First-principles data

We ran HSE12s on SrCaTi2N4 (P4mm) and found that its computed energy gap is 2.2 eV.

When Ba3O6Ta (C2/m, #12) is calculated with DFT-r2SCAN, the computed energy gap is 0.0 eV.

We ran HSE06+D3(BJ) on C10H8N2O2S (P-1) and found that its computed energy gap is 3.4 eV.

When CsGeS3 (P-1, #2) (constrained to the CsSnS3 lattice) is calculated with PBE0, the computed energy gap is 3.2 eV.

We ran mBJ on BiOSbSe2 (Cmc21, #36) and found that its computed energy gap is 0.9 eV.

We ran DFT-HSE06 on SnGeIn2O5 (P3m1) and found that its computed energy gap is 0.9 eV.

We ran B3LYP on CdHg2S2Se (C2, #5) and found that its computed energy gap is 2.1 eV.

We ran OFR2 on Cu4PtRh3 (P2/m, #10) (at p = 8 GPa) and found that its computed energy gap is 0.0 eV.

When C18H10I2N2O4 (P21/c, #14) is calculated with optB86b-vdW, the computed energy gap is 0.0 eV.

We ran DFT-r2SCAN on Ba3O4Zn (Amm2, #38) and found that its computed energy gap is 1.8 eV.

When rhombohedral perovskite GaLaO3 (sheared by +5.4% between the [0001] and [1-100] axes) is calculated with DFT-HSE06, the computed energy gap is 5.3 eV. When unstrained GaLaO3 (orthorhombic perovskite, Pnma) is measured, the band gap is 4.4 eV.

We ran DFT-HSE06 on Cu2Sb-type AlGeMn (P4/nmm, #129) (-1% [100] uniaxial strain) and found that its computed energy gap is 0.0 eV. Experimentally, unstrained AlGeMn (P4/nmm) has a band gap of 0 eV (metallic, no gap).